First-principles data

Compound & Space group & Method & Remark & Maximum zone-center phonon frequency (no LO-TO splitting) [1/cm] & experiment \\
\hline
NaBO$_{2}$ (sodium metaborate) & P6$_{3}$/m & r2SCAN & without LO-TO splitting & 1546 & - \\
cubic aluminum arsenide & - & r2SCAN+rVV10 & without LO-TO splitting & 360 & highest zone-centre phonon = 363 cm⁻¹ (zinc blende, Raman) \\
V2O5 & P4/n & r2SCAN+rVV10 & without LO-TO splitting & 1019 & V2O5 (Pmmn): highest zone-centre phonon = 992 cm⁻¹ (Raman spectroscopy) \\
Li$_{3}$AlF$_{6}$ (trilithium hexafluoroaluminate) & R3 & PBEsol & without LO-TO splitting & 591 & - \\
RhSbS & P213 & r2SCAN & without LO-TO splitting & 345 & - \\
Al1 Ga1 Sb2 & P-4m2 & HSE06 & without LO-TO splitting & 333 & - \\
LiAu2P & I41/amd & r2SCAN+rVV10 & without LO-TO splitting & 446 & - \\
Sc2CF2 & P-3m1 & r2SCAN & without LO-TO splitting & 666 & - \\
ZrNBr (zirconium nitride bromide) & Pmmn & r2SCAN+D4 & without LO-TO splitting & 655 & - \\
CsLuS2 & P63/mmc & r2SCAN & without LO-TO splitting & 289 & - \\
Ge1 Hf2 I4 N2 & Amm2 & r2SCAN+D4 & without LO-TO splitting & 656 & - \\
CsGaSiO4 & Pna21 & r2SCAN & without LO-TO splitting & 1093 & - \\
Lu3CuSiS7 & P63 & r2SCAN & without LO-TO splitting & 545 & - \\
Ag2 Pb1 Sn1 Te3 & Pnma & r2SCAN+rVV10 & without LO-TO splitting & 175 & - \\
As1 La1 O6 Si1 & P312 & r2SCAN & without LO-TO splitting & 781 & - \\
Cs2RbAlF6 & Fm-3m & r2SCAN & without LO-TO splitting & 560 & - \\